Calculated properties

| Compound | Space group | System | Functional | Volume [Å³ per atom] | experiment |
|---|---|---|---|---|---|
| tetragonal GdFe4Al8 | I4/mmm, #139 | -0.8% biaxial strain parallel to (001) | GGA-PBEsol | 14.1 | - |
| monoclinic TiPtPd2Si4 | Pm, #6 | - | PET-OMAD-S (machine-learned potential) | 14.8 | - |
| tetragonal NaSmS2 | P4/mmm, #123 | -0.8% biaxial strain parallel to (001) | GGA-PBE | 23.1 | - |
| cubic Li2PdAl | F-43m, #216 | - | r²SCAN+rVV10 | 13.9 | volume = 13.72 Å³/atom (diffraction) |
| trigonal LaYO3 (lanthanum yttrium oxide) | P-3m1, #164 | -1.5% biaxial strain parallel to (0001) | PET-OMat-S (machine-learned potential) | 15.0 | - |
| orthorhombic Pb2TiSnO6 | Pmm2, #25 | +2.4% biaxial strain parallel to (001) | GGA-PBEsol | 13.5 | - |
| trigonal AuCu5Sn6 | P-3m1, #164 | -3% biaxial strain parallel to (10-10) | GGA-PBEsol | 18.4 | - |
| tetragonal Pb2SnSe3 | I4/mmm, #139 | - | rSCAN | 28.6 | - |
| As2SiWO8 | Pm | - | rev-vdW-DF2 | 14.8 | - |
| trigonal ordered AlP0.5Sb0.5 | P3m1, #156 | - | PET-MAD-S 1.6+D3(BJ) (machine-learned potential) | 24.5 | - |
| tetragonal Pt2Bi | P4/nmm, #129 | -0.5% biaxial strain parallel to (100) | GGA-PBE | 20.0 | - |
| PdIr3GeSi | Pmma | - | MACE-MPA-0 (machine-learned potential) | 14.5 | - |
| monoclinic CoNiCuSn | P21/m, #11 | ε_[001] = -0.75%, uniaxial | GGA-PBE | 13.4 | - |
| MgZn2O3 | P3m1 | - | rigid-ion Morse (force field) | 11.8 | - |
| tetragonal KCuMnN2 | P-4m2, #115 | - | SevenNet-0 (machine-learned potential) | 14.5 | - |
| orthorhombic GeSi2O6 | C222, #21 | - | GGA-PBE | 14.9 | - |